Computed values

## RuCoPtSi6 [Cmcm]
MACE-MPA-0 (machine-learned potential) results
GH: 23.03 GPa
Young's modulus (Voigt–Reuss–Hill average): 65.69 GPa
ω_max(Γ) of the simulation cell: 360.3 cm-1
relative energy E_rel (reference: I4mm ordering): -4.203 meV/atom

## W7Re [C2/m]
GFN1-xTB (tight binding) results
GH: 120.4 GPa
Young's modulus (Voigt–Reuss–Hill average): 312.6 GPa
Poisson's ratio (Hill): 0.298
longitudinal acoustic velocity (polycrystalline average): 4.827 km/s
shear sound speed (polycrystalline): 2.588 km/s
Debye characteristic temperature from elastic data: 334.5 K

## Sc2AlN3 [P-3m1]
PW91 results
GH: 145.4 GPa
Young's modulus (Voigt–Reuss–Hill average): 352.7 GPa
single-crystal elastic constant C11: 420.1 GPa
single-crystal elastic constant C12: 110.9 GPa
single-crystal elastic constant C13: 81.41 GPa

## CsInP2S6 [Imm2]
PET-OMat-S+D3(BJ) (machine-learned potential) results
GH: 8.35 GPa
Young's modulus (Voigt–Reuss–Hill average): 20.59 GPa
Poisson's ratio (Hill): 0.232
longitudinal acoustic velocity (polycrystalline average): 2.764 km/s
shear sound speed (polycrystalline): 1.632 km/s
Debye characteristic temperature from elastic data: 180.4 K

## Ga2Al3P3As2 [R3m]
PET-OMat-S (machine-learned potential) results
GH: 44.11 GPa
Young's modulus (Voigt–Reuss–Hill average): 110.0 GPa
single-crystal elastic constant C11: 138.9 GPa
single-crystal elastic constant C12: 43.98 GPa
single-crystal elastic constant C13: 34.40 GPa
single-crystal elastic constant C33: 149.5 GPa

## marcasite-type RuAs2 [Pnnm]
PBE results
GH: 106.3 GPa
Young's modulus (Voigt–Reuss–Hill average): 258.1 GPa
Poisson's ratio (Hill): 0.214
longitudinal acoustic velocity (polycrystalline average): 6.007 km/s
shear sound speed (polycrystalline): 3.625 km/s

## HgSnBi2 [R3m]
PET-MAD-S 1.6 (machine-learned potential) results
GH: 8.64 GPa
Young's modulus (Voigt–Reuss–Hill average): 24.07 GPa
single-crystal elastic constant C11: 58.91 GPa
single-crystal elastic constant C12: 38.35 GPa
single-crystal elastic constant C13: 23.90 GPa
single-crystal elastic constant C33: 50.37 GPa

## CoCuAl2 [Pmc21]
PET-OMat-S (machine-learned potential) results
GH: 49.36 GPa
Young's modulus (Voigt–Reuss–Hill average): 131.6 GPa
Poisson's ratio (Hill): 0.333
longitudinal acoustic velocity (polycrystalline average): 5.853 km/s
shear sound speed (polycrystalline): 2.927 km/s
Debye characteristic temperature from elastic data: 418.9 K

## rock salt GeS
SCAN results
GH: 53.18 GPa
Young's modulus (Voigt–Reuss–Hill average): 127.8 GPa
single-crystal elastic constant C11: 190.7 GPa
single-crystal elastic constant C12: 11.63 GPa
single-crystal elastic constant C44: 37.00 GPa

## YAl2GaN4 [I4/mmm]
PET-OMAD-S (machine-learned potential) results
GH: 56.86 GPa
Young's modulus (Voigt–Reuss–Hill average): 155.3 GPa
single-crystal elastic constant C11: 301.4 GPa
single-crystal elastic constant C12: 79.62 GPa
single-crystal elastic constant C13: 139.9 GPa
single-crystal elastic constant C33: 477.8 GPa

## NaLiY2Se4 [Cm]
SevenNet-l3i5 (machine-learned potential) results
GH: 22.73 GPa
Young's modulus (Voigt–Reuss–Hill average): 57.08 GPa
Poisson's ratio (Hill): 0.256
longitudinal acoustic velocity (polycrystalline average): 3.966 km/s
shear sound speed (polycrystalline): 2.273 km/s
Debye characteristic temperature from elastic data: 258.1 K

## B2 CdAg
PET-MAD-S 1.6 (machine-learned potential) results
GH: 15.04 GPa
Young's modulus (Voigt–Reuss–Hill average): 42.30 GPa
single-crystal elastic constant C11: 76.93 GPa
single-crystal elastic constant C12: 74.20 GPa
single-crystal elastic constant C44: 43.81 GPa
Poisson's ratio (Hill): 0.406

## TaNbP2 [Pmma]
SevenNet-l3i5 (machine-learned potential) results
GH: 39.80 GPa
Young's modulus (Voigt–Reuss–Hill average): 110.3 GPa
Poisson's ratio (Hill): 0.385
longitudinal acoustic velocity (polycrystalline average): 4.965 km/s
shear sound speed (polycrystalline): 2.144 km/s
Debye characteristic temperature from elastic data: 285.6 K

## CdSe [P63/mmc]
revPBE+D3(BJ) results
GH: 16.11 GPa
Young's modulus (Voigt–Reuss–Hill average): 44.86 GPa
energy difference ΔE vs. the rock salt (B1) structure: 41.21 meV/atom
Poisson's ratio (Hill): 0.392
longitudinal acoustic velocity (polycrystalline average): 3.600 km/s
shear sound speed (polycrystalline): 1.516 km/s
measured: CdSe (P63mc): shear modulus = 15.3 GPa, Young's modulus = 42.17 GPa (polycrystal, 295 K, from pulse-echo speeds of sound), Poisson's ratio = 0.37, longitudinal speed of sound = 3.86 km/s (single crystal, 300 K, piezoelectrically active mode); CdSe (hexagonal, class 6mm, P63mc): transverse speed of sound = 1540 m/s (piezoelectrically stiffened shear mode v4D)

## Sc2GaN3 [P4/mmm], on the lattice of Sc2AlN3
PBEsol results
GH: 162.3 GPa
Young's modulus (Voigt–Reuss–Hill average): 397.4 GPa
single-crystal elastic constant C11: 464.2 GPa
single-crystal elastic constant C12: 104.2 GPa
single-crystal elastic constant C13: 144.7 GPa
single-crystal elastic constant C33: 445.4 GPa

## CdZn3S3Se [Pm]
PET-MAD-S 1.6 (machine-learned potential) results
GH: 26.32 GPa
Young's modulus (Voigt–Reuss–Hill average): 69.83 GPa
Poisson's ratio (Hill): 0.326
longitudinal acoustic velocity (polycrystalline average): 4.700 km/s
shear sound speed (polycrystalline): 2.387 km/s
Debye characteristic temperature from elastic data: 285.4 K

## Ga4PAsSb2 [P3m1]
PET-MAD-S 1.6 (machine-learned potential) results
GH: 35.61 GPa
Young's modulus (Voigt–Reuss–Hill average): 88.74 GPa
single-crystal elastic constant C11: 107.3 GPa
single-crystal elastic constant C12: 37.13 GPa
single-crystal elastic constant C13: 25.64 GPa
single-crystal elastic constant C33: 133.5 GPa

## NiAl5 [C2/m]
EAM (force field) results
GH: 42.44 GPa
Young's modulus (Voigt–Reuss–Hill average): 111.5 GPa
Poisson's ratio (Hill): 0.313
longitudinal acoustic velocity (polycrystalline average): 6.554 km/s
shear sound speed (polycrystalline): 3.418 km/s
Debye characteristic temperature from elastic data: 464.2 K

## NiAgCo2 [P4mm]
EAM (force field) results
GH: 46.34 GPa
Young's modulus (Voigt–Reuss–Hill average): 125.0 GPa
single-crystal elastic constant C11: 209.4 GPa
single-crystal elastic constant C12: 77.65 GPa
single-crystal elastic constant C13: 125.5 GPa
single-crystal elastic constant C33: 163.2 GPa

## FeTeSe [Pmn21]
r2SCAN results
GH: 86.78 GPa
Young's modulus (Voigt–Reuss–Hill average): 205.4 GPa
Poisson's ratio (Hill): 0.183
longitudinal acoustic velocity (polycrystalline average): 5.386 km/s
shear sound speed (polycrystalline): 3.353 km/s

## chalcopyrite CdSnAs2
PBEsol results
GH: 23.80 GPa
Young's modulus (Voigt–Reuss–Hill average): 62.38 GPa
single-crystal elastic constant C11: 75.33 GPa
single-crystal elastic constant C12: 44.94 GPa
single-crystal elastic constant C13: 44.79 GPa
single-crystal elastic constant C33: 74.25 GPa
measured: Young's modulus = 75 GPa

## TaNbWSi6 [P2]
PET-OMat-S (machine-learned potential) results
GH: 134.1 GPa
Young's modulus (Voigt–Reuss–Hill average): 326.0 GPa

## HfSn3S2Se6 [P3m1]
PBE+D3(BJ) results
GH: 21.66 GPa
Young's modulus (Voigt–Reuss–Hill average): 53.87 GPa
single-crystal elastic constant C11: 113.5 GPa
single-crystal elastic constant C12: 28.32 GPa
single-crystal elastic constant C13: 13.80 GPa

## Ca3SrS [Pm-3m]
PBE results
GH: 15.06 GPa
Young's modulus (Voigt–Reuss–Hill average): 37.75 GPa
single-crystal elastic constant C11: 42.35 GPa
single-crystal elastic constant C12: 17.07 GPa
single-crystal elastic constant C44: 16.94 GPa

## Ir2NiSi6 [Immm]
MACE-MPA-0 (machine-learned potential) results
GH: 35.41 GPa
Young's modulus (Voigt–Reuss–Hill average): 99.50 GPa

## In3As2Sb [Imm2]
PBEsol results
GH: 24.11 GPa
Young's modulus (Voigt–Reuss–Hill average): 62.46 GPa
Poisson's ratio (Hill): 0.295
Vickers hardness (empirical model): 3.641 GPa
longitudinal acoustic velocity (polycrystalline average): 3.838 km/s
shear sound speed (polycrystalline): 2.069 km/s

## polar orthorhombic HfO2 [Pca21]
MACE-MPA-0 (machine-learned potential) results
GH: 104.6 GPa
Young's modulus (Voigt–Reuss–Hill average): 268.7 GPa
measured: HfO2 (P21/c): shear modulus = 109.2 GPa (powder, sonic resonance at room temperature); HfO2 (monoclinic, P21/c): Young's modulus = 240 GPa (298 K)

## WTa3N4 [P2/m]
PET-OMat-S (machine-learned potential) results
GH: 209.3 GPa
Young's modulus (Voigt–Reuss–Hill average): 521.8 GPa

## Sn3N4 [I-43d]
PBEsol results
GH: 39.50 GPa
Young's modulus (Voigt–Reuss–Hill average): 101.0 GPa
single-crystal elastic constant C11: 97.01 GPa
single-crystal elastic constant C12: 65.70 GPa
single-crystal elastic constant C44: 72.03 GPa
measured: Sn3N4 (γ, spinel, Fd-3m): shear modulus = 64 GPa (nanoindentation)

## Cs2AgGaF6 [Fm-3m]
PBE results
GH: 9.85 GPa
Young's modulus (Voigt–Reuss–Hill average): 27.36 GPa
single-crystal elastic constant C11: 47.42 GPa
single-crystal elastic constant C12: 37.72 GPa
single-crystal elastic constant C44: 15.78 GPa

## AgInS2 [I-42d], on the lattice of AgInSe2
r²SCAN+D3(BJ) results
GH: 17.69 GPa
Young's modulus (Voigt–Reuss–Hill average): 44.33 GPa
single-crystal elastic constant C11: 43.93 GPa
single-crystal elastic constant C12: 21.18 GPa
single-crystal elastic constant C13: 23.14 GPa

## Se [P3121]
PET-MAD-S 1.6+D3(BJ) (machine-learned potential) results
remark: doubtful: it relaxed to a cell whose proportions differ from the given one's by over 8%
GH: 8.03 GPa
Young's modulus (Voigt–Reuss–Hill average): 19.90 GPa
single-crystal elastic constant C11: 14.71 GPa
single-crystal elastic constant C12: 4.55 GPa
single-crystal elastic constant C13: 8.78 GPa
single-crystal elastic constant C33: 68.31 GPa
measured: shear modulus = 6.6 GPa (trigonal gray, polycrystal), Young's modulus = 23.4 GPa (hexagonal, isotropic average of single-crystal elastic constants, ultrasonics), C11 = 19.8 GPa (single crystal), C12 = 7.1 GPa (hexagonal, single crystal, 300 K), C13 = 20.2 GPa (at room temperature, on a single crystal), C33 = 74.1 GPa